DFT results

We ran r²SCAN on Y4Sc6Zr4Rh9B22 (space group P6/mmm) and found that its mean atomic volume is 12.2 A^3/atom.
When BaFeSn (space group Cmcm) is calculated with r²SCAN, the mean atomic volume is 30.1 A^3/atom.
We ran r²SCAN on Ti6Mn6Co3Ga2Si (space group P-3m1) and found that its mean atomic volume is 13.7 A^3/atom.
We ran r2SCAN+rVV10 on Cu2ZnMn3O8 (space group P4332) and found that its mean atomic volume is 10.0 A^3/atom.
We ran r²SCAN on ZnAl2B2ON4 (space group P21) and found that its mean atomic volume is 10.0 A^3/atom.
We ran r2SCAN+U on CoFeSc2GaO7 (space group Pmma) and found that its mean atomic volume is 11.3 A^3/atom.
We ran r²SCAN on TaN2 (tantalum dinitride) (space group C2/m) and found that its mean atomic volume is 14.7 A^3/atom.
When LaGaTe3 (space group Pmn21) is calculated with r2SCAN+rVV10, the mean atomic volume is 32.1 A^3/atom.
When LiSc2O3 (space group Cmcm) is calculated with r2SCANh, the mean atomic volume is 10.2 A^3/atom.
When In3N (space group R3m) is calculated with r²SCAN, the mean atomic volume is 21.4 A^3/atom.
When MgHfPt2Sb2 (space group I-42d) is calculated with r2SCAN+rVV10, the mean atomic volume is 21.0 A^3/atom.
Measurements on WO3 (P4/nmm) find a volume of 13.83 Å³/atom (diffraction). When WO3 (tungsten trioxide) (space group P4/nmm) is calculated with HSE06, the mean atomic volume is 13.9 A^3/atom.
As measured, CuFeO2 (R-3m) has a volume of 11.41 Å³/atom (diffraction). When CuFeO2 (cuprous ferrite) (space group Pna21) is calculated with HSE06, the mean atomic volume is 12.0 A^3/atom.
We ran r²SCAN on TaRhZn (space group I4mm) and found that its mean atomic volume is 15.0 A^3/atom.
When HoNiPb5 (space group Pm) is calculated with r²SCAN, the mean atomic volume is 27.1 A^3/atom.
When Zn3ZrO5 (space group Cmcm) is calculated with r²SCAN, the mean atomic volume is 10.3 A^3/atom.
When MgCo2Be8Si (space group P3m1) is calculated with r²SCAN, the mean atomic volume is 8.8 A^3/atom.
When Mg3O2S (space group C2/m) is calculated with r2SCAN+rVV10, the mean atomic volume is 14.1 A^3/atom.
When Zn2InCrS5 (space group P21/c) is calculated with r2SCAN+rVV10, the mean atomic volume is 20.7 A^3/atom.
When Er2NiAs2 (space group P63/mmc) is calculated with r²SCAN, the mean atomic volume is 19.9 A^3/atom.
We ran r2SCAN+U on Ni3TiO5 (space group P-3) and found that its mean atomic volume is 9.9 A^3/atom.
When ScGaO2 (space group P21/c) is calculated with r²SCAN, the mean atomic volume is 13.2 A^3/atom.
We ran r2SCAN+U+rVV10 on CoWO3(SeO4) (space group P21/c) and found that its mean atomic volume is 12.5 A^3/atom.
We ran r2SCAN+rVV10 on Y2IrSe5 (space group Cm) and found that its mean atomic volume is 25.2 A^3/atom.
We ran r²SCAN on Li3Hf2Cu3 (space group P4/mmm) and found that its mean atomic volume is 16.7 A^3/atom.
We ran r²SCAN on Ti4CrMnInAl (space group P4/mmm) and found that its mean atomic volume is 15.5 A^3/atom.
Experimentally, VP2O7 (P21) has a volume of 12.38 Å³/atom (diffraction). When VP2O7 (space group P21) is calculated with r2SCAN+U, the mean atomic volume is 12.6 A^3/atom.
When SrMnO2(SO4) (space group Pnma) is calculated with r2SCAN+U, the mean atomic volume is 13.9 A^3/atom.
When MgRu2Te5 (space group Cmc21) is calculated with r2SCAN+rVV10, the mean atomic volume is 23.6 A^3/atom.
We ran r2SCAN+rVV10 on IrCdIn (space group C2/c) and found that its mean atomic volume is 17.8 A^3/atom.
We ran r2SCAN+U on Mn2Cr3O10 (space group P42/mnm) and found that its mean atomic volume is 9.4 A^3/atom.
We ran r²SCAN on W3Ni (space group P-1) and found that its mean atomic volume is 14.5 A^3/atom.